{"compound": "orthorhombic SnBi3", "space_group": "Pmm2, orthorhombic", "method": "HSE06 hybrid DFT", "density of states within about 0.2 eV of the Fermi level [states/eV per atom]": 0.430}
{"compound": "rhombohedral ZrTi2RuN4", "space_group": "R3m, rhombohedral", "method": "GGA-PBEsol", "bulk modulus [GPa]": 282}
{"compound": "In3GaTeSe2S", "space_group": "Cm", "method": "DFT-LDA", "remark": "doubtful: it includes the strain energy of another functional's geometry", "energy of mixing from In4TeSe2S and Ga4TeSe2S in the Cm structure [meV/atom]": 24.32}
{"compound": "cubic NbRuMo2", "space_group": "F-43m, cubic", "method": "GGA-PBEsol", "volume [Å³ per atom]": 15.4}
{"compound": "orthorhombic BiNO2F6", "space_group": "Cmmm, orthorhombic", "system": "at 6 GPa", "method": "PBEsol+D3(BJ)", "lowest optical phonon at the zone centre (negative if imaginary) [cm⁻¹]": -75.24}
{"compound": "MoCu", "space_group": "Amm2", "method": "LAK", "density of states within about 0.2 eV of the Fermi level [states/eV per atom]": 0.548}
{"compound": "L10 CoPt", "space_group": "P4/mmm, tetragonal", "method": "r2SCAN meta-GGA", "volume [Å³ per atom]": 13.4, "lab value": "volume = 13.34 Å³/atom (diffraction)"}
{"compound": "tetragonal Hf4Fe", "space_group": "I4/m, tetragonal", "system": "at 6 GPa", "method": "r2SCAN meta-GGA", "density of states within about 0.2 eV of the Fermi level [states/eV per atom]": 0.919, "spin polarisation near the Fermi level [%]": 1.48, "largest spin moment on one atom [μB]": 1.118}